Simulation summary

formula  space group  case  observed  method  remark  result
berlinite (AlPO4)  P3121  -1.6% biaxial strain in the (11-20) plane  unstrained AlPO4 (phase not stated): optical gap = 8.1 eV  PBEsol+D3(BJ)  -  computed band-gap energy 5.83 eV
Hf₂ZrBC₂  P3m1  -1% axial strain in the [0001] direction  -  PBE  -  average lateral strain 0.247 %
hafnium tin oxide HfSn₃O₈  P4̄m2  cell parameters taken from HfZr₃O₈  -  PBEsol  -  average nearest-neighbor distance ⟨dNN⟩ 2.046 Å; average nearest-neighbor distance at the 4-coordinate Sn site 2.049 Å
ordered AlSe₀.₅S₀.₅  P6̄m2  ε_biax = -2.25% in the (0001) plane  -  vdW-DF  -  cell volume per atom 24.7 A^3/atom
AuCu₃Sn₄ intermetallic  C2  ε_biax = -1% in the (001) plane  -  r2SCAN+rVV10  -  density of electronic states g(E) within roughly 0.4 eV on either side of the Fermi level 0.314 states/eV per atom
hexagonal InN  -  +2.25% shear deformation between [112̄0] and [0001]  -  PBEsol  -  energy difference ΔE with respect to the unstrained lattice 1.157 meV atom⁻¹; shear stress component 1.060 GPa
rock salt LiCl  -  -  band gap = 9.33 eV  GW (G0W0 from PBE)  -  computed Eg (direct) 9.115 eV
zinc blende Si₀.₅Ge₀.₅  -  ε_biax = +1% in the (001) plane  Si0.5Ge0.5 (diamond-type random alloy, Fd-3m): highest zone-centre phonon = 490 cm⁻¹ (film, 300 K, Raman scattering)  r2SCAN  without LO-TO splitting  highest-frequency Γ mode without LO–TO splitting 410 cm⁻¹
Co₂AlCu intermetallic  P6̄m2  cell parameters taken from Co₂NiCu  -  PBE  -  density of electronic states g(E) within roughly 0.2 eV on either side of the Fermi level 1.155 states/eV per atom; average vF 2.182 10⁵ m/s; spin polarisation near the Fermi level -51.65 %; largest single-site spin moment (m_max) 1.182 Bohr magnetons; direction-averaged ωp 4.902 eV; in-plane Drude plasma frequency 4.891 eV
wurtzite InSb  -  ε_biax = -2% in the (0001) plane  -  AM05  -  energy difference ΔE with respect to the unstrained lattice 8.239 meV atom⁻¹; ⟨σ∥⟩ (tension positive) -1.921 GPa
ZrNi4Zn  F-43m  -0.8% uniaxial strain along [001]  -  SevenNet-0 (machine-learned potential)  -  cell volume per atom 13.0 A^3/atom
AlBN₂  P3̄m1  -  -  LDA  -  heat of formation -0.87 eV atom⁻¹
Bi₃SbS₃Te₃  R3m  +2% axial strain in the [11̄00] direction  -  r2SCAN  -  mh* (harmonic average over directions) 0.291 m₀
manganese indium titanium oxide MnIn₂TiO₆  P6̄m2  -3% axial strain in the [112̄0] direction  -  MACE-MPA-0 (machine-learned potential)  -  energy difference ΔE with respect to the unstrained lattice 4.069 meV atom⁻¹; σ_uniaxial (tensile > 0) -3.490 GPa
InGaPSb  Pmm2  -  -  PBE  -  Debye temperature from elastic constants 261.4 K
orthorhombic perovskite BaPbO₃  -  C2/m symmetry prior to optimization  -  PBEsol  -  relative total energy (Pm3̄m phase taken as zero) -25.72 meV atom⁻¹